Computed values

hexagonal Ca$_6$GaN$_5$ [P6$_3$/mcm, #193] by DFT (PBE) => conduction-band effective mass 0.34 m_0
monoclinic Cd$_2$Hg$_2$SeTe$_3$ [Cm, #8] by Stillinger-Weber (force field) => volume 32.2 Å³ per atom
B1 PbTe by DFT (PBEsol) => volume 33.4 Å³ per atom; vs experiment: volume 33.61 Å³/atom (298 K, diffraction)
rhombohedral PbSnI$_6$ [R3, #146], -1.6% uniaxial strain parallel to [11$\bar{2}$0] by PBEsol+D3 => conduction-band effective mass 0.94 m_0
tetragonal ordered NaCl$_{0.8}$Br$_{0.2}$ [I4/mmm, #139] by DFT (PBEsol) => bulk modulus B 25 GPa
rhombohedral LaBiFe$_2$O$_6$ [R3, #146], (11$\bar{2}$0) in-plane biaxial strain of -4.5%, no out-of-plane cell relaxation by DFT (PBE) => largest atomic spin magnetic moment 3.552 Bohr magnetons, strain energy E$_s$ 47.12 meV/atom, ⟨σ$_∥$⟩ (tension positive) -14.66 GPa
tetragonal TiCo [P4/nmm, #129] by SevenNet-0 (machine-learned potential) => volume 13.4 Å³ per atom
trigonal Ga$_2$AlP$_3$ [P3m1, #156], +1.2% uniaxial strain parallel to [1$\bar{1}$00] by GFN1-xTB (tight binding) => volume 22.3 Å³ per atom
orthorhombic NaAlTe$_2$ [Amm2, #38] by r²SCAN+rVV10 => density of states within about 0.2 eV of the Fermi energy 0.393 states/eV per atom, average electron speed at the Fermi level 6.233 10⁵ m/s
cubic Nb [Fm$\bar{3}$m, #225] by WC (remark: doubtful: the cell is unstable against strain in DFT) => C$_{11}$ -19.76 GPa, C$_{12}$ 278.1 GPa, C$_{44}$ -61.10 GPa
monoclinic AuInO$_3$ [C2/c, #15], -1% (010) biaxial strain by DFT (PBE) (remark: doubtful) => hole effective mass (harmonic mean over directions) 1.790 m_0
triclinic Mg$_4$Ge$_2$SnSiN$_8$ [P1, #1] by SevenNet-0+D3(BJ) (machine-learned potential) => volume 12.0 Å³ per atom
SrCd2Ag [P4/mmm] by DFT (PBEsol) => calculated band gap 0.00 eV
HfTiSi4 [Amm2], +2% uniaxial strain along [100] by MACE-MPA-0 (machine-learned potential) => volume 15.4 Å³ per atom
trigonal Ge$_3$N$_4$ [P31c, #159], +1% (0001) biaxial strain by r2SCAN meta-GGA => (0001) out-of-plane strain -0.598 %
orthorhombic SnHfSi$_2$Se$_8$ [Pmmm, #47] by DFT (PBE) => volume 25.0 Å³ per atom
orthorhombic HfWSiPd [Pmmm, #47], under 10 GPa by DFT (PBE) => lowest zone-center optical phonon frequency (negative if imaginary) 100.0 1/cm
rhombohedral Ti$_2$Ni$_2$AlP [R3m, #160] by revPBE+U => volume 14.5 Å³ per atom
SbAsF6 [Pm] by PET-MAD-S 1.6+D3(BJ) (machine-learned potential) (remark: doubtful: it relaxed to a cell whose proportions differ from the given one's by over 8%) => lowest zone-center optical phonon frequency (negative if imaginary) 45.28 1/cm
rhombohedral LiAlO$_2$ [R3m, #160] by DFT (PBEsol) => energy difference ΔE with respect to the P3m1 phase -180.5 meV/atom
α-MnSe by r2SCAN meta-GGA (remark: not the ground state) => density of states within about 0.2 eV of the Fermi energy 0.182 states/eV per atom, average electron speed at the Fermi level 3.995 10⁵ m/s, spin polarization P close to the Fermi level 27.94 %, largest atomic spin magnetic moment 4.380 Bohr magnetons
rhombohedral CaZrPd$_4$Bi$_2$ [R$\bar{3}$m, #166], +1% (0001) biaxial strain by PET-MAD-S 1.6 (machine-learned potential) => volume 20.8 Å³ per atom
wurtzite BeTe [P63mc], +0.75% biaxial strain in the (0001) plane by PET-MAD-S 1.6 (machine-learned potential) => strain energy E$_s$ 1.041 meV/atom, ⟨σ$_∥$⟩ (tension positive) 0.965 GPa
In2PSb [R3m], +1.2% uniaxial strain along [1-100] by SevenNet-l3i5 (machine-learned potential) => volume 31.8 Å³ per atom